{"compound": "Pb4AsI5", "space_group": "C2/m", "method": "PBEsol", "bulk elastic modulus [GPa]": 17}
{"compound": "SnGe3Si", "space_group": "P1", "system": "neutral Ge vacancy (next to 4 Sn), 30-atom cell, from the pure elements", "method": "r2SCAN", "ΔE_f [eV]": 1.18}
{"compound": "EuAgCuGe2", "space_group": "F222", "method": "rev-vdW-DF2+U", "net magnetic moment μ [μB per atom]": 1.40}
{"compound": "Mg3Rh3In", "space_group": "R-3m", "method": "SCAN+rVV10", "electronic DOS in a window of about ±0.4 eV centered on the Fermi energy [states/eV per atom]": 0.293}
{"compound": "LiSnS2(10-10) surface", "space_group": "R-3m", "system": "4.3-Å-thick slab", "method": "HSE06", "remark": "doubtful: a label or description may not fit the structure that was computed", "ionization potential [eV]": 6.09}
{"compound": "HgRhF6", "space_group": "R-3", "system": "neutral Hg interstitial, 32-atom cell", "method": "r2SCAN+rVV10", "net magnetic moment of the simulation cell (spin only) [Bohr magnetons]": 2, "maximum atom-resolved spin moment [Bohr magnetons]": 0.376}
{"compound": "Sr3As2(010) surface", "space_group": "Immm", "system": "6.0-Å-thick slab", "method": "r2SCAN+rVV10", "ionization potential [eV]": 3.03}
{"compound": "La2RuN3", "space_group": "Immm", "system": "neutral nitrogen vacancy (next to 2 Ru), vs. pure elements, 30 atoms/cell", "method": "HSE06", "remark": "doubtful: it includes the strain energy of another functional's geometry", "ΔE_f [eV]": 0.65}
{"compound": "BaBiBO4", "space_group": "C2/m", "system": "(001) surface, 12.8 Å film", "method": "HSE06", "ionization potential [eV]": 5.92}
{"compound": "In3Ga6As8Te", "space_group": "Cm", "system": "middle pair", "method": "r2SCAN", "remark": "doubtful", "pair interaction energy (negative = attractive) [eV]": 0.247}
{"compound": "Zr5Sn3", "space_group": "P63/mcm", "system": "aluminum atom occupying a tin lattice site, on 1 of 12 sublattice sites", "method": "r2SCAN", "electronic DOS in a window of about ±0.4 eV centered on the Fermi energy [states/eV per atom]": 0.571}
{"compound": "Ta3Nb8(001) surface", "space_group": "C2/m", "system": "12.4-Å-thick slab", "method": "HSE12", "electronic DOS in a window of about ±0.2 eV centered on the Fermi energy [states/eV per atom]": 0.907}
{"compound": "3C-SiC", "system": "rhenium atom occupying a silicon lattice site, on 1 of 27 sublattice sites", "method": "PBEsol", "remark": "doubtful: the moment doesn't fit the electron count, so bands are partly filled on this k-mesh", "computed width of the largest electronic gap close to E_F [eV]": 0.826, "computed energy separation between the highest filled and lowest empty states [eV]": 0.000, "experiment": "undoped SiC (3C, F-43m): band gap = 2.3 eV (indirect)"}
{"compound": "AlB2-type MgB2", "space_group": "P6/mmm", "method": "HSE06", "remark": "doubtful: it includes the strain energy of another functional's geometry", "formation enthalpy [eV atom⁻¹]": -0.12, "experiment": "formation enthalpy = -55.66 kJ/mol (calorimetry)"}
{"compound": "Mg4Zn3", "space_group": "P63/m", "method": "PBEsol", "computed bandgap [eV]": 0.00}
{"compound": "Rb2TlBr3", "space_group": "Immm", "system": "(001) surface, 21.5 Å film", "method": "TASK", "ionization potential [eV]": 5.23}
{"compound": "Ru3Pt", "space_group": "P63/mmc", "method": "PBEsol", "electronic DOS in a window of about ±0.4 eV centered on the Fermi energy [states/eV per atom]": 1.094}
{"compound": "NaBeP", "space_group": "P4/nmm", "method": "PBEsol+D3(BJ)", "remark": "without LO-TO splitting", "highest-frequency Γ mode without LO–TO splitting [cm-1]": 612}
{"compound": "RuIr2Co2", "system": "(0001) slab, slab thickness of about 10 Å, surface indexed in the ordered cell", "method": "BEEF-vdW", "electronic DOS in a window of about ±0.2 eV centered on the Fermi energy [states/eV per atom]": 1.534, "spin polarization near the Fermi level [%]": -16.59, "maximum atom-resolved spin moment [Bohr magnetons]": 1.609}
{"compound": "Y5Au2Sb", "space_group": "I4/mcm", "system": "neutral interstitial yttrium, 32-atom supercell", "method": "r2SCAN+D3(BJ)", "electronic DOS in a window of about ±0.4 eV centered on the Fermi energy [states/eV per atom]": 0.734}
{"compound": "WMoSSe3", "space_group": "Pmm2", "system": "chlorine atom occupying a sulfur lattice site, on 1 of 8 sublattice sites", "method": "mBEEF", "net magnetic moment of the simulation cell (spin only) [Bohr magnetons]": 1.001, "maximum atom-resolved spin moment [Bohr magnetons]": 0.511}
{"compound": "La6CO5", "space_group": "C2/m", "system": "neutral La vacancy (site 1 of 2), 36-atom cell", "method": "r2SCAN", "average nearest-neighbor outward relaxation at the defect site [angstrom]": 0.213, "largest displacement of a host atom [angstrom]": 0.279}
{"compound": "TlSe-type TlInTe2(101) surface", "system": "10.8-Å-thick slab", "method": "rSCAN", "electron affinity χ [eV]": 4.10}
{"compound": "Rh2Ga2Ge", "space_group": "P-3m1", "system": "(10-10) surface, 14.3 Å film", "method": "N12", "electronic DOS in a window of about ±0.2 eV centered on the Fermi energy [states/eV per atom]": 0.547}
{"compound": "HfTi5Co4Li6", "space_group": "Amm2", "method": "MACE-MPA-0 (machine-learned potential)", "Γ-point frequency of the computational cell's topmost phonon branch [cm-1]": 410.2, "enthalpy of mixing ΔH_mix from the P-62m end members Hf3Co2Li3 and Ti3Co2Li3 [meV/atom]": 3.757}
{"compound": "CoTeS2", "space_group": "R-3m", "method": "r2SCAN", "formation enthalpy [eV atom⁻¹]": -0.28}
{"compound": "PtPdAl", "space_group": "Pnma", "system": "zinc atom occupying an aluminum lattice site, on 1 of 8 sublattice sites", "method": "PBEsol", "substitution energy E_sub [eV]": 1.21}
{"compound": "cubic perovskite BaNbO3", "space_group": "Pm-3m", "system": "Zn substituting for Nb, 1 in 8", "method": "HSE06", "substitution energy E_sub [eV]": 1.17}
{"compound": "YVGe(100) surface", "space_group": "P4/nmm", "system": "3.9-Å-thick slab", "method": "LDA", "computed bandgap [eV]": 0.00}
{"compound": "Ga3Al2P2Sb3(11-20) surface", "space_group": "R3m", "system": "8.3-Å-thick slab", "method": "LDA", "remark": "doubtful: it includes the strain energy of another functional's geometry", "γ_surf [J/m²]": 0.66}
{"compound": "Cd5ZnS6", "space_group": "Pm", "system": "neutral cadmium vacancy (site 2 of 5), 24-atom supercell", "method": "r2SCAN", "remark": "doubtful: the moment doesn't fit the electron count, so bands are partly filled on this k-mesh", "net magnetic moment of the simulation cell (spin only) [Bohr magnetons]": 1.659, "maximum atom-resolved spin moment [Bohr magnetons]": 0.358}
{"compound": "Mn6CN2", "space_group": "P-31m", "system": "neutral H interstitial, 27-atom cell, from the pure elements", "method": "PBEsol", "ΔE_f [eV]": 0.07}